Calculated properties

HfTiSe2Te2 [P3m1], Ga substituting for Ti, 1 in 4; r²SCAN+D3(BJ); lattice parameter a 3.775 Å; lattice parameter c 12.92 Å; avg. dopant–NN distance (6 neighbors) 2.724 Å; change in average atomic volume 1.337 %
ordered Sc0.5In0.5N, (010) slab, about 8 Å thick ({110} on the underlying cubic axes); PBEsol; lattice parameter a 5.567 Å; lattice parameter b 10.69 Å; mean nearest-neighbor separation 2.170 Å; thickness t measured between outermost atomic centres 6.483 Å
K2RbCl3 [I4/mmm]; PBEsol; lattice parameter a 4.499 Å; lattice parameter c 19.04 Å; crystallographic density D_x 2.327 g/cm3; mean nearest-neighbor separation 3.128 Å; minimum nearest-neighbour distance 3.101 Å
MoWS3Se [P3m1]; PBE+D3(BJ); lattice parameter a 3.182 Å; lattice parameter c 24.53 Å
CdSbS2Br [C2/m], Al substituting for Cd (next to 4 Br and 2 S), 1 in 6; r²SCAN; lattice parameter a 13.03 Å; lattice parameter b 4.016 Å; lattice parameter c 9.700 Å; avg. dopant–NN distance (6 neighbors) 2.508 Å; change in average atomic volume 0.087 %
beta-BiI [C2/m]; PBE+D3(BJ); lattice parameter a 14.63 Å; lattice parameter b 4.357 Å; lattice parameter c 10.55 Å [measured: a = 14.251, b = 4.43, c = 19.976 Å (single crystal, 300 K, single-crystal X-ray diffraction, on the paper's own axes)]
ZrVS4 [P-6m2], As substituting for S (next to 3 Zr), under +1% of biaxial strain in the (0001) plane, 1 in 16; PBE+D3(BJ); lattice parameter a 3.390 Å; lattice parameter c 11.55 Å; avg. dopant–NN distance (3 neighbors) 2.781 Å; change in average atomic volume -0.805 %
MgZn3O4 [P3m1], Ga substituting for Zn (site 5 of 6), 1 in 18; PBEsol; lattice parameter a 3.254 Å; lattice parameter c 20.79 Å; avg. dopant–NN distance (4 neighbors) 1.890 Å; change in average atomic volume 0.470 %
Al4PAs2Sb [R3m]; PBEsol; lattice parameter a 4.062 Å; lattice parameter c 39.92 Å; crystallographic density D_x 3.585 g/cm3; mean nearest-neighbor separation 2.451 Å; minimum nearest-neighbour distance 2.375 Å
Ti3SeS2 [Cm], Zr substituting for Ti (next to 3 S and 3 Se), 1 in 18; PBEsol; lattice parameter a 8.668 Å; lattice parameter b 3.284 Å; lattice parameter c 6.550 Å; avg. dopant–NN distance (6 neighbors) 2.558 Å; change in average atomic volume 1.308 %
InVC2 [R3m]; PBEsol; lattice parameter a 3.404 Å; lattice parameter c 16.30 Å; crystallographic density D_x 5.780 g/cm3; mean nearest-neighbor separation 1.942 Å; minimum nearest-neighbour distance 1.789 Å
Cu4TiP2As2 [P4/mmm]; PBEsol; lattice parameter a 3.509 Å; lattice parameter c 11.61 Å
RuNiAgAl2 [I4mm]; PBEsol; lattice parameter a 2.976 Å; lattice parameter c 15.16 Å
NiCoO2 [R-3m], Bi-for-Co substitution (Bi_{Co}), 1 in 7; PBEsol; lattice parameter a 2.896 Å; lattice parameter c 16.80 Å; avg. dopant–NN distance (6 neighbors) 2.223 Å; change in average atomic volume 9.248 %
chalcopyrite CdSiAs2, In-for-Cd substitution (In_{Cd}), 1 in 8; r²SCAN; lattice parameter a 5.954 Å; lattice parameter c 10.90 Å; avg. dopant–NN distance (4 neighbors) 2.671 Å; change in average atomic volume 0.780 %
Pd4Se3S5 [R3], I substituting for S (site 3 of 3), 10% I; r²SCAN; lattice parameter a 8.565 Å; lattice parameter c 10.75 Å; mean dopant–nearest-neighbour distance 2.681 Å; change in average atomic volume 2.825 %
V2MoO8, freestanding sheet; PBE; lattice parameter a 3.642 Å; lattice parameter b 18.62 Å; thickness t measured between outermost atomic centres 4.384 Å
ordered Zr0.5Hf0.5Se2 [I-4m2]; PBEsol; lattice parameter a 5.271 Å; lattice parameter c 10.92 Å; crystallographic density D_x 6.409 g/cm3; mean nearest-neighbor separation 2.631 Å; minimum nearest-neighbour distance 2.625 Å
ilmenite MgTiO3; PBE; lattice parameter a 5.096 Å; lattice parameter c 14.02 Å; crystallographic density D_x 3.797 g/cm3; mean nearest-neighbor separation 1.913 Å; average nearest-neighbor distance around Mg (CN = 6) 2.120 Å [measured: a = 5.052, c = 13.893 Å (ilmenite, 298 K), density = 3.896 g/cm³ (geikielite, rhombohedral, X-ray)]
RbTlO [P4/nmm], N-for-O substitution (N_{O}), 1 in 8; PBEsol; lattice parameter a 5.117 Å; lattice parameter c 6.957 Å; mean dopant–nearest-neighbour distance 2.031 Å; change in average atomic volume -1.767 %
ordered AlP0.75As0.25 [R3m], Sn-for-As substitution (Sn_{As}), 1 in 4; PBE; lattice parameter a 3.936 Å; lattice parameter c 39.09 Å; avg. dopant–NN distance (4 neighbors) 2.599 Å; change in average atomic volume 1.656 %
ordered W0.25Mo0.75S2 [Pmm2], Bi-for-Mo substitution (Bi_{Mo}) (site 2 of 3), 1 in 6; PBE+D3(BJ); lattice parameter a 3.254 Å; lattice parameter b 11.90 Å; lattice parameter c 5.637 Å; avg. dopant–NN distance (6 neighbors) 2.618 Å; change in average atomic volume 5.150 %
TaPbSe2 [P-6m2]; LDA; lattice parameter a 3.396 Å; lattice parameter c 9.283 Å; crystallographic density D_x 9.783 g/cm3; mean nearest-neighbor separation 2.671 Å; average nearest-neighbor distance around Se (CN = 3) 2.565 Å [measured: a = 3.45, c = 9.35 Å (alpha phase, hexagonal, X-ray diffraction)]
SnGe4 [C2/m]; r²SCAN; lattice parameter a 13.74 Å; lattice parameter b 4.141 Å; lattice parameter c 10.14 Å